Compound, Symmetry, System, Method, Remark, Result, lab value
ZnGa2In, "R-3m, No. 166", -, mBEEF, doubtful: the cell isn't fully relaxed, ΔH_f 0.09 eV/atom, -
hexagonal tungsten disilicide, "P6_222, No. 180", +1.6% [11-20] uniaxial strain, N12, without LO-TO splitting, highest phonon wavenumber at q = 0 (without LO–TO splitting) 417 cm⁻¹, "WSi2 (I4/mmm): highest zone-centre phonon 450 cm⁻¹ (film, Raman scattering)"
VS2, Pa-3, -, PBEsol, -, atomic volume 15.8 Å³/atom, -
AlCoGe, "P4/nmm, No. 129", "+2% equibiaxial strain in (110), other strain components zero", HSE06, without LO-TO splitting, highest phonon wavenumber at q = 0 (without LO–TO splitting) 337 cm⁻¹, -